Simulation summary

Measurements on Ba3GeO (Pnma) find an optical gap of 0.58 eV (at an unstated temperature, by diffuse reflectance, on a polycrystal). A (100) slab of orthorhombic antiperovskite Ba3GeO (15.1 Å thick layer) was studied in r²SCAN, where its calculated lowest direct bandgap equals 0.189 eV.
Within r²SCAN, As substituting for O in delafossite PdCoO2 (R-3m) (1 in 14) is found to have a substitution energy E_sub of 5.18 eV.
Within WC, Mg4Sc5Ni (P4/mmm, tetragonal) (remark: doubtful: a missing or small moment may come from starting with too little spin, or none) is found to have a maximum spin magnetic moment on a single atom of 0.001 μB.
The (11-20) surface of BaSrCuGe (R3m) (8.6 Å film) was studied in r²SCAN, where its surface formation energy equals 0.60 J/m².
Within r²SCAN, Ag8As (I4/mmm, tetragonal) is found to have a unit-cell edge length a of 8.766 Å, a length of lattice vector c of 4.091 Å, a ρ of 9.909 g/cm3, an average distance from each atom to its closest neighbor of 2.897 Å and a shortest interatomic distance of 2.893 Å.
In experiments on undoped ZnS (2H, P63mc), the band gap is 3.91 eV (2 K, gap at Gamma). Within HSE, Re substituting for Zn in wurtzite ZnS (P63mc) (1 in 24) is found to have a calculated largest Eg near the Fermi energy of 1.440 eV, a calculated occupied-unoccupied gap of 1.086 eV, a total magnetic moment per cell of 1 μB and a maximum spin magnetic moment on a single atom of 0.647 μB.
A (0001) slab of In2Se (P6_3/mmc, hexagonal) (5.6 Å thick layer) was studied in HSEsol+SOC, where its calculated lowest direct bandgap equals 1.344 eV.
In the lab, SnO (P4/nmm) shows an electron affinity of 3.8 eV (printed film about 4 nm thick, UPS). Within rev-vdW-DF2, a freestanding sheet of alpha-SnO (2-layer slab) is found to have an EA of 3.55 eV.
Within TASK, LaAg2Al2 (Cmme, orthorhombic) is found to have an electronic density of states near the Fermi level (within about 0.4 eV) of 0.470 states/eV per atom.
Experiment gives PtS2 (P-3m1) a band gap of 0.95 eV (layer-type structure). Within HSE, 1T-PtS2 is found to have a calculated largest Eg near the Fermi energy of 1.203 eV and a calculated occupied-unoccupied gap of 1.203 eV.
A (110) slab of RuNi4Al5 (P4/mmm, tetragonal) (4.1 Å thick layer) was studied in HSE, where its electronic density of states near the Fermi level (within about 0.2 eV) equals 0.410 states/eV per atom.
Within HSE, the (001) surface of CoNi2Se4 (C2/m) (5.3 Å film) (remark: doubtful: it includes the strain energy of another functional's geometry) is found to have a surface formation energy of 0.81 J/m².
Within LDA (VWN), ScHfRuCo (F-43m) is found to have an electronic density of states near the Fermi level (within about 0.4 eV) of 0.497 states/eV per atom.
A (101) slab of Ga2Te5 (I4/m, tetragonal) (20.6 Å thick layer) was studied in r²SCAN, where its IP equals 5.43 eV.
Within HSE, a (110) slab of Sr4ZnIn (P4/mmm, tetragonal) (5.6 Å thick layer) (remark: doubtful: it includes the strain energy of another functional's geometry) is found to have a surface formation energy of 0.42 J/m².
Within HSE, a neutral Bi-on-Sr antisite (site 2 of 4) in Sr10Bi4O3 (I4/mmm) (34-atom cell) (remark: doubtful) is found to have an electronic density of states near the Fermi level (within about 0.4 eV) of 0.232 states/eV per atom.